BEEF-vdW gives Na₂SiO₃ (space group Cmc2₁, #36) a volume of 13.3 Å^3/atom. In experiments on Na2SiO3 (Cmc21), the volume is 12.58 Å³/atom (diffraction).
r²SCAN predicts that Sr₂Bi₂O₅ (space group Pnma, #62) has a volume of 19.0 Å^3/atom.
PBE predicts that CuAl2-type Fe₂B has a volume of 9.0 Å^3/atom. Experiment gives Fe2B (I4/mcm) a volume of 9.24 Å³/atom (diffraction).
SCAN gives α-TeO₂ (space group P4₁2₁2, #92) a volume of 14.8 Å^3/atom. In experiments on it, the volume is 14.66 Å³/atom (diffraction).
LAK predicts that pyrite FeS₂ (space group Pa-3, #205) has a volume of 17.9 Å^3/atom. As measured, FeS2 (Pa-3) has a volume of 13.25 Å³/atom (diffraction).
revPBE gives fergusonite LaNbO₄ a volume of 14.8 Å^3/atom. In experiments on LaNbO4 (C2/c), the volume is 13.95 Å³/atom (diffraction).
PBE0 gives Li₂ZrF₆ (space group P-31m, #162) a volume of 11.2 Å^3/atom. In experiments on it, the volume is 11.12 Å³/atom (diffraction).
optB86b-vdW predicts that Ni₃B (space group Pnma, #62) has a volume of 9.3 Å^3/atom. When it is measured, the volume is 9.48 Å³/atom (293 K, diffraction).
LAK gives zinc-blende ZnTe a volume of 30.1 Å^3/atom. Experiment gives ZnTe (F-43m) a volume of 28.22 Å³/atom (diffraction).
AFQMC predicts that spinel ZnGa2O4 (space group Fd-3m) (on the r2SCAN structure) (remark: in a supercell of 14 atoms, carried to the infinite crystal by the RPA) has a volume of 10.4 Å^3/atom.
BEEF-vdW predicts that Ru2Ge3 (space group P-4c2) has a volume of 15.8 Å^3/atom. In the lab, it shows a volume of 14.76 Å³/atom (diffraction).
PBE+D3 gives RbPSe6 (space group Pca21) a volume of 28.0 Å^3/atom. In experiments on it, the volume is 28.92 Å³/atom (293 K, diffraction).
PBE predicts that LuIr₂ (space group Fd-3m, #227) has a volume of 17.7 Å^3/atom. Experimentally, LuIr2 (Fd-3m) has a volume of 17.25 Å³/atom (diffraction).
r2SCAN+U, at 300 K with vibrations gives Mn₃O₄ (space group I4₁/amd, #141) a volume of 11.4 Å^3/atom. Experimentally, it has a volume of 11.16 Å³/atom (diffraction).
revPBE+D3 gives BaSn2S5 (space group Pccn) a volume of 24.6 Å^3/atom. In the lab, it shows a volume of 25.21 Å³/atom (293 K, diffraction).
r2SCAN+rVV10 predicts that Tl₂O (space group R-3m, #166) has a volume of 22.6 Å^3/atom. When it is measured, the volume is 22.51 Å³/atom (diffraction).
r2SCAN-L predicts that rhombohedral CsGeCl₃ (space group R3m, #160) has a volume of 32.2 Å^3/atom.
BEEF-vdW gives sigma-Ta2Al (space group P42/mnm) a volume of 17.2 Å^3/atom.
HSE06 gives sulvanite Cu₃NbS₄ a volume of 21.6 Å^3/atom. When it is measured, the volume is 20.80 Å³/atom (294 K, diffraction).
B3LYP gives orthorhombic DyFeO₃ a volume of 11.5 Å^3/atom. In experiments on it, the volume is 11.31 Å³/atom (293 K, diffraction).
PBE+D3 gives Pd2TiIn (space group Fm-3m) a volume of 16.1 Å^3/atom.
HSE06+D3 gives alpha-Mg₃Bi₂ a volume of 26.0 Å^3/atom.
revPBE+D3 predicts that geikielite (MgTiO₃) has a volume of 10.2 Å^3/atom. As measured, it has a volume of 10.25 Å³/atom (diffraction).
revPBE gives Heusler Ru₂HfSn a volume of 17.0 Å^3/atom.
LAK gives pyrite-type RuSe₂ a volume of 18.7 Å^3/atom. Experiment gives it a volume of 17.42 Å³/atom (diffraction).
LAK gives cubic Laves phase GdIr₂ a volume of 18.6 Å^3/atom. Experiment gives it a volume of 17.93 Å³/atom (diffraction).
PBEsol predicts that K2O2 (space group Cmce) has a volume of 18.5 Å^3/atom. Experimentally, it has a volume of 19.10 Å³/atom (diffraction).
PBEsol predicts that LiH (space group Fm-3m) has a volume of 7.9 Å^3/atom. Measurements on it find a volume of 8.16 Å³/atom (diffraction).
r2SCAN+rVV10 gives mullite-type Bi₂Ga₄O₉ a volume of 12.8 Å^3/atom. As measured, Bi2Ga4O9 (Pbam) has a volume of 13.00 Å³/atom (diffraction).
PBE predicts that rock-salt LaS has a volume of 25.4 Å^3/atom. Experimentally, LaS (Fm-3m) has a volume of 24.24 Å³/atom (diffraction).
PET-MAD (a learned potential that was trained on r2SCAN), at its own relaxed structure and not DFT's gives ThSi (space group Pnma) a volume of 23.6 Å^3/atom. When it is measured, the volume is 24.08 Å³/atom (diffraction).
r²SCAN gives FeB-type MnB (space group Pnma, #62) a volume of 8.3 Å^3/atom. In experiments on it, the volume is 8.58 Å³/atom (diffraction).